DFT results

Q: What does PET-OMAD-S (machine-learned potential) give for the calcium copper antimonide CaCuSb (space group No. 216)?
A: The energy of formation is -0.64 eV/atom.

Task: estimate the DFT-r2SCAN result for the zirconium silicide Zr2Si (space group No. 129).
Answer: volume 19.6 Å³/atom
As measured, Zr2Si (I4/mcm) has a volume of 19.29 Å³/atom (diffraction).

Task: estimate the PET-OMAD-S+D3(BJ) (machine-learned potential) result for orthorhombic SiS2 (remark: doubtful: it relaxed to a cell whose proportions differ from the given one's by over 8%).
Answer: volume 22.2 Å³/atom
Experimentally, SiS2 (Ibam) has a volume of 24.65 Å³/atom (diffraction).

Task: estimate the LDA (VWN) result for a 2D sheet of tantalum sulfide TaS2 (bilayer, 0° twist, S atop S).
Answer: density of states within about 0.2 eV of the Fermi level 0.793 states/eV per atom

Q: What does r2SCAN+D3(BJ)-ATM give for ZrNbMo2Si2 (space group Pmn21)?
A: The energy of formation is -0.66 eV/atom.

Q: What does r2SCAN+D3(BJ)-ATM give for intermetallic Hf3Sn (space group No. 223)?
A: The density of states within about 0.4 eV of the Fermi level is 1.041 states/eV per atom.

Task: estimate the r2SCAN+rVV10 result for the copper nickel carbide Cu3Ni3C2 (space group No. 155) (superlattice with 1/1 periodicity).
Answer: calculated band gap 0.00 eV

Task: estimate the DFT-HSE06 result for intermetallic V6PdPt (space group No. 200) (superlattice with 1/1 periodicity).
Answer: energy of formation -0.35 eV/atom

Q: What does PET-OMat-S (machine-learned potential) give for Mg2Zn2S2SeTe (space group No. 25) (superlattice with 1/1 periodicity)?
A: The volume is 24.9 Å³/atom.

Task: estimate the DFT-HSE06 result for intermetallic SrInBi2 (space group No. 123).
Answer: volume 31.2 Å³/atom

Task: estimate the DFT (LDA) result for AgAuP2O4 (space group No. 6) (superlattice with 1/1 periodicity) (remark: doubtful: it relaxed to a cell whose proportions differ from the given one's by over 8%).
Answer: energy of formation -1.32 eV/atom

Task: estimate the DFT-PBEsol result for intermetallic TiCdMg2 (space group No. 123).
Answer: energy of formation 0.04 eV/atom

Task: estimate the DFT (LDA) result for intermetallic Ag5Sn (space group No. 65).
Answer: volume 17.0 Å³/atom

Q: What does DFT-r2SCAN give for Pb2SeS (space group No. 123) (superlattice with 1/1 periodicity)?
A: The shear modulus (Hill average) is 30.70 GPa, the Young's modulus (Hill average) is 77.53 GPa, the Poisson's ratio (Hill average) is 0.263, the longitudinal speed of sound in a polycrystal is 3.505 km/s, the transverse speed of sound in a polycrystal is 1.989 km/s and the elastic Debye temperature is 216.5 K.

Task: estimate the MEAM (force field) result for MnFeCo (space group Cmme) (2 + 2 superlattice).
Answer: bulk modulus 177 GPa

Q: What does BEEF-vdW give for intermetallic Zr3Au2In (space group No. 123)?
A: The energy of formation is -0.39 eV/atom.